PET-OMat-S (machine-learned potential) run on Au1 Er1 (space group No. 63) finished: volume = 23.3 A^3/atom; vs expt.: volume 22.59 Å³/atom (diffraction)
LDA+SOC run on diamond-cubic germanium finished: calculated energy band gap = 0.00 eV
vdW-DF-cx run on molybdenum(IV) telluride (MoTe₂), 2D form, bilayer, parallel stacking, Te over Te finished: electron affinity = 3.88 eV
PBE run on Pb1 Sb2 Te4, 2D form, bilayer, one layer rotated by 180°, Te directly above Sb (remark: doubtful) finished: ionization energy = 4.79 eV
PBE+D3(BJ) run on NbMoSe2S2 (space group Pm), 2 + 2 superlattice finished: calculated energy band gap = 0.00 eV
PBEsol run on Ca1 La1 Pb1 Sn5 (space group No. 25), superlattice period 3 + 3 finished: average bond length from La to its 12 closest atoms = 3.367 Å
AM05 run on Ag1 Au1 O4 Tl2 (space group No. 187) (remark: doubtful) finished: DOS within ~0.4 eV of E_F = 0.166 states/eV per atom
MACE-MPA-0 (machine-learned potential) run on Cr1 S4 V1 (space group No. 82), superlattice period 1 + 1 finished: volume = 24.0 A^3/atom
GFN1-xTB (tight binding) run on Al2 As2 In1 P1 (space group No. 44) finished: volume = 22.8 A^3/atom
PW91 run on Bi1 Na1 Se1 Te1 (space group No. 156), superlattice period 1 + 1 finished: calculated energy band gap = 1.18 eV
r2SCAN run on Co1 Ni1 Te4 (space group No. 164), superlattice period 2 + 2 finished: DOS within ~0.4 eV of E_F = 0.497 states/eV per atom
PBE run on ordered AlSb₀.₅As₀.₅ (space group No. 115), superlattice period 3 + 3 finished: heat of formation = -0.30 eV atom⁻¹
r2SCAN+D3(BJ) run on cadmium dichloride (CdCl₂), 2D form, 2L, θ = 180°, Cl atop Cl finished: unit cell dimension a = 3.825 Å, mean nearest-neighbour distance = 2.643 Å, height difference Δz between the highest and lowest atoms = 9.446 Å, centre-to-centre interlayer spacing = 6.540 Å
PBE run on copper(I) gallium oxide (CuGaO₂) (space group No. 156) (remark: doubtful: it includes the strain energy of another functional's geometry) finished: heat of formation = -0.97 eV atom⁻¹
PBE+D3(BJ) run on PtSe2, sheet, two layers, parallel, Se over Pt finished: interlayer binding energy of the bilayer = 0.445 J/m2
HSE06 run on germanium carbide (GeC), 2D form, bilayer, parallel stacking, C over C finished: ionization energy = 5.12 eV